iron sesquioxide (Fe₂O₃) in C2, monoclinic by r2SCAN+U -> volume per atom 10 Å³/atom [expt.: Fe2O3 (R-3c): volume 10.04 Å³/atom (diffraction)]